{"compound": "3C-SiC", "system": "pressurized to 10 GPa", "method": "DFT-PBEsol", "calculated band gap [eV]": 1.20, "experimental value": "SiC (3C, F-43m) at ambient pressure: band gap = 2.3 eV (indirect)"}
{"compound": "orthorhombic ZnSiN2", "space_group": "#33", "method": "HSE06@PBE", "calculated smallest direct gap [eV]": 5.201}
{"compound": "orthorhombic Sc2O3", "space_group": "#60", "method": "DFT-r2SCAN", "density [g/cm³]": 4.019, "mean distance to the nearest neighbour [Å]": 2.073, "lattice constant a [Å]": 7.758, "lattice constant b [Å]": 5.346, "lattice constant c [Å]": 5.496, "mean distance from the Sc site to its 6 nearest neighbours [Å]": 2.140, "experimental value": "Sc2O3 (Ia-3): density = 3.88 g/cm³"}
{"compound": "trigonal CV2", "space_group": "#164", "system": "biaxially strained by +1.5% in the (0001) plane", "method": "DFT-PBEsol", "lowest optical phonon at the zone centre (negative if imaginary) [cm⁻¹]": 218.6}
{"compound": "B2 CoAl", "space_group": "Pm-3m", "method": "DFT-PBEsol", "density of states within about 0.2 eV of the Fermi level [states/eV per atom]": 0.400, "mean Fermi velocity [10⁵ m/s]": 2.930, "Drude plasma energy (mean over directions) [eV]": 4.022, "resistivity times mean free path, ρλ (mean over directions) [10⁻¹⁶ Ω m²]": 17.10}
{"compound": "2H-PbI2", "system": "biaxially strained by -3% in the (0001) plane", "method": "rev-vdW-DF2", "lowest optical phonon at the zone centre (negative if imaginary) [cm⁻¹]": 64.73}
{"compound": "cubic perovskite SrCoO3", "space_group": "#221", "method": "DFT-PBE", "net moment [μB/atom]": 0.51, "experimental value": "saturation moment per atom = 0.5 μB (cubic perovskite)"}
{"compound": "cubic AgCu2Sn", "space_group": "#225", "system": "biaxially strained by +1.5% in the (111) plane", "method": "LDA (VWN)", "density of states within about 0.2 eV of the Fermi level [states/eV per atom]": 0.234, "mean Fermi velocity [10⁵ m/s]": 11.11}
{"compound": "rhombohedral GaSc3O6", "space_group": "#146", "system": "biaxially strained by +1% in the (0001) plane", "method": "DFT-r2SCAN", "energy relative to the unstrained cell [meV/atom]": 2.539, "mean in-plane stress, positive in tension [GPa]": 3.846}
{"compound": "corundum-type Ga2O3", "system": "biaxially strained by +2.4% in the (0001) plane", "method": "DFT-r2SCAN", "static permittivity": 16.0, "experimental value": "Ga2O3 (alpha, corundum, R-3c): static permittivity = 12.14 (film, in the basal plane, 300 K, infrared ellipsometry with LST relation)"}
{"compound": "zincblende Si0.5Ge0.5", "system": "under uniaxial strain of -1% in the [111] direction", "method": "DFT-PBEsol", "calculated smallest direct gap [eV]": 1.554}
{"compound": "rhombohedral Y3InN4", "space_group": "#166", "system": "biaxially strained by -2.4% in the (0001) plane", "method": "PET-OMat-S+D3(BJ) (machine-learned potential)", "energy relative to the unstrained cell [meV/atom]": 18.85, "mean in-plane stress, positive in tension [GPa]": -9.315}
{"compound": "orthorhombic SnWO5", "space_group": "#31", "system": "(001) biaxial strain, ε_∥ = -3%, ε_⊥ = 0", "method": "vdW-DF2", "calculated smallest direct gap [eV]": 0.906}
{"compound": "tetragonal Mn2CoPd", "space_group": "#123", "method": "DFT (LDA)", "energy of formation [eV/atom]": 0.18}
{"compound": "monoclinic ordered Mg0.5Cd0.25Zn0.25O", "space_group": "#12", "system": "biaxially strained by +2% in the (100) plane", "method": "DFT-PBEsol", "calculated band gap [eV]": 0.53}
{"compound": "trigonal S", "space_group": "#152", "system": "biaxially strained by +1.6% in the (11-20) plane", "method": "PBE+D3(BJ)", "strain normal to the (11-20) plane [%]": -1.816}